First-principles data

With r2SCAN+D3(BJ), we obtain for trigonal TaWSSe3 (P-3m1) (at 2 GPa) a N(E) within ~0.4 eV of E_F of 0.316 states/eV per atom.
Calculations on rhombohedral Ga7NAs6 (R3m) (on the lattice of In7NAs6) with PBEsol yield a N(E) within ~0.4 eV of E_F of 0.127 states/eV per atom.
Calculations on Ca2RuO4 (Cmce) (at 12 GPa) with PBEsol yield a N(E) within ~0.4 eV of E_F of 0.403 states/eV per atom, a spin polarisation in the vicinity of the Fermi level of -6.24 % and a maximum spin magnetic moment on a single atom of 0.667 μB. Measurements on Ca2RuO4 (S-Pbca (insulating)) at ambient pressure find an ordered moment of 1.3 μB (for Ru, neutron powder diffraction).
Calculations on orthorhombic Ti3Ag3Au (Cmcm) (Cmcm order with 44% unlike pairs) with r2SCAN yield a N(E) within ~0.4 eV of E_F of 0.501 states/eV per atom, a spin polarisation in the vicinity of the Fermi level of 6.31 % and a maximum spin magnetic moment on a single atom of 0.623 μB.
With PBEsol, we obtain for NbMo2SiC4 (P3m1) (P3m1 order with 20% unlike pairs) a N(E) within ~0.4 eV of E_F of 0.474 states/eV per atom.
Calculations on rhombohedral W4Cr9 (R-3m) (-1.6% biaxial strain in the (0001) plane) with r2SCAN+rVV10 yield a N(E) within ~0.4 eV of E_F of 1.002 states/eV per atom, a strain energy of 11.59 meV per atom and an average in-plane normal stress (+ tensile, − compressive) of -9.234 GPa.
Calculations on Zr5NbC5 (C2/m) (-0.75% uniaxial strain along [001]) with HSE06 yield a N(E) within ~0.4 eV of E_F of 0.258 states/eV per atom, a strain energy of 0.902 meV per atom and a σ (uniaxial, tension positive) of -2.849 GPa.
Calculations on tetragonal Ag3AuIn8 (I4122) with r2SCAN (remark: doubtful) yield a N(E) within ~0.4 eV of E_F of 0.344 states/eV per atom.
With r2SCAN, we obtain for FeAl12 (Im-3) a N(E) within ~0.4 eV of E_F of 0.321 states/eV per atom.
Calculations on tetragonal MnFe8Pt3Pd4 (P4mm) (on the lattice of MnFe8Co3Pd4) with PBEsol yield a N(E) within ~0.4 eV of E_F of 0.935 states/eV per atom, a spin polarisation in the vicinity of the Fermi level of -29.35 %, a Voigt–Reuss–Hill shear modulus of 124.8 GPa, a Young's modulus (Voigt–Reuss–Hill average) of 328.5 GPa, a single-crystal elastic constant C11 of 452.2 GPa and a single-crystal elastic constant C12 of 166.8 GPa.
Calculations on tetragonal La3Mn2O7 (I4/mmm) with r2SCAN yield a N(E) within ~0.4 eV of E_F of 0.156 states/eV per atom and a spin polarisation in the vicinity of the Fermi level of 48.15 %.
With PBEsol, we obtain for monoclinic GaAlNSb (Cm) (Cm order with 50% unlike pairs) (remark: doubtful: a label or description may not fit the structure that was computed) a N(E) within ~0.4 eV of E_F of 0.252 states/eV per atom and a total energy with respect to the Pmc21-ordered phase of 17.30 meV per atom.
With r2SCAN, we obtain for monoclinic Zr4Ta4SiGe3 (Pm) a N(E) within ~0.4 eV of E_F of 0.501 states/eV per atom, a Voigt–Reuss–Hill shear modulus of 95.77 GPa, a Young's modulus (Voigt–Reuss–Hill average) of 240.9 GPa, a Hill-averaged Poisson ratio of 0.258, a longitudinal wave velocity of the polycrystalline aggregate of 5.396 km s⁻¹ and a polycrystalline transverse sound velocity of 3.084 km s⁻¹.
Calculations on tetragonal NiIn5 (I4/mcm) (+0.75% biaxial strain in the (001) plane) with LDA yield a N(E) within ~0.4 eV of E_F of 0.359 states/eV per atom.
Calculations on monoclinic FeNi2Se4 (C2/m) (spins parallel) with BLYP yield a N(E) within ~0.4 eV of E_F of 0.780 states/eV per atom, a spin polarisation in the vicinity of the Fermi level of -19.16 % and a maximum spin magnetic moment on a single atom of 0.947 μB.
With PBEsol, we obtain for monoclinic Ga5AlN4As2 (Cm) a N(E) within ~0.4 eV of E_F of 0.107 states/eV per atom.
Calculations on cubic RhIn2 (Fm-3m) with r2SCAN yield a N(E) within ~0.4 eV of E_F of 0.477 states/eV per atom, a Voigt–Reuss–Hill shear modulus of 31.63 GPa, a Young's modulus (Voigt–Reuss–Hill average) of 86.36 GPa, a single-crystal elastic constant C11 of 148.8 GPa, a single-crystal elastic constant C12 of 85.63 GPa and a single-crystal elastic constant C44 of 31.66 GPa.
Calculations on LaFe4Al8 (I4/mmm) with PBEsol yield a N(E) within ~0.4 eV of E_F of 0.629 states/eV per atom, a spin polarisation in the vicinity of the Fermi level of -32.55 %, a maximum spin magnetic moment on a single atom of 1.491 μB, a magnetocrystalline anisotropy energy E_MCA (positive favors an easy axis) of -0.088 meV per atom, a volumetric magnetocrystalline anisotropy K_mc (positive for easy axis, negative for easy plane) of -0.962 MJ/m³ and a m_L (most magnetic element) of 0.051 μB.
With r2SCAN, we obtain for orthorhombic Al6N3P2As (Pmm2) (at 4 GPa) a N(E) within ~0.4 eV of E_F of 0.106 states/eV per atom.
With BEEF-vdW, we obtain for Ruddlesden–Popper Sr3V2O7 (+3.6% uniaxial strain along [100]) a N(E) within ~0.4 eV of E_F of 0.372 states/eV per atom, a spin polarisation in the vicinity of the Fermi level of 61.93 % and a maximum spin magnetic moment on a single atom of 0.853 μB.
With rev-vdW-DF2, we obtain for monoclinic Y4Pb3Si5 (C2) a N(E) within ~0.4 eV of E_F of 0.450 states/eV per atom.
Calculations on trigonal Hf4VS8Te2 (P3m1) with MVS yield a N(E) within ~0.4 eV of E_F of 0.257 states/eV per atom, a spin polarisation in the vicinity of the Fermi level of 49.65 % and a maximum spin magnetic moment on a single atom of 1.546 μB.
Calculations on Ag2FeSe2O6 (R-3m) with r2SCAN (remark: not the ground state) yield a N(E) within ~0.4 eV of E_F of 0.113 states/eV per atom, a spin polarisation in the vicinity of the Fermi level of -92.25 %, a single-crystal elastic constant C11 of 155.0 GPa, a single-crystal elastic constant C12 of 66.80 GPa, a single-crystal elastic constant C13 of 52.00 GPa and a single-crystal elastic constant C33 of 83.23 GPa.
Calculations on monoclinic IrRhPt4Al8 (P2/m) with PBEsol yield a N(E) within ~0.4 eV of E_F of 0.162 states/eV per atom, a Voigt–Reuss–Hill shear modulus of 92.74 GPa, a Young's modulus (Voigt–Reuss–Hill average) of 237.1 GPa, a Hill-averaged Poisson ratio of 0.278, a longitudinal wave velocity of the polycrystalline aggregate of 5.444 km s⁻¹ and a polycrystalline transverse sound velocity of 3.018 km s⁻¹.
Calculations on orthorhombic FeSn2 (Fddd) with PBEsol (remark: doubtful: the average over energy may be far from the value at the Fermi level itself, and can even change the other way) yield a N(E) within ~0.4 eV of E_F of 0.741 states/eV per atom.
With r2SCAN, we obtain for TiNi3Ge2 (P63/mmc) (-0.8% uniaxial strain along [0001]) a N(E) within ~0.4 eV of E_F of 0.675 states/eV per atom, a strain energy of 0.523 meV per atom and a σ (uniaxial, tension positive) of -1.748 GPa.
Calculations on monoclinic Mg2V3O8 (C2/m) with WC yield a N(E) within ~0.4 eV of E_F of 0.306 states/eV per atom, a spin polarisation in the vicinity of the Fermi level of 52.77 % and a maximum spin magnetic moment on a single atom of 0.880 μB.
With PBEsol, we obtain for monoclinic FeS2I (C2/m) (+4.5% biaxial strain in the (001) plane) a N(E) within ~0.4 eV of E_F of 0.870 states/eV per atom, a maximum spin magnetic moment on a single atom of 0.633 μB and an average in-plane normal stress (+ tensile, − compressive) of 6.349 GPa.
Calculations on monoclinic Sn3Ge2Si7 (Cm) (+2.4% uniaxial strain along [001], other dimensions held) with PBEsol yield a N(E) within ~0.4 eV of E_F of 0.142 states/eV per atom, a strain energy of 4.330 meV per atom and a σ (uniaxial, tension positive) of 2.491 GPa.
With mBEEF, we obtain for CrCu3 (I4/mmm) (on the lattice of CrAl3) a N(E) within ~0.4 eV of E_F of 0.356 states/eV per atom and a maximum spin magnetic moment on a single atom of 3.877 μB.
Calculations on rhombohedral Zr2IrCo (R-3m) with HSE12s yield a N(E) within ~0.4 eV of E_F of 0.381 states/eV per atom and a maximum spin magnetic moment on a single atom of 1.990 μB.
With r2SCAN, we obtain for monoclinic TiSiGe (P2/c) (-4.5% biaxial strain in the (010) plane, other dimensions held) a N(E) within ~0.4 eV of E_F of 0.337 states/eV per atom, a strain energy of 69.52 meV per atom and an average in-plane normal stress (+ tensile, − compressive) of -18.48 GPa.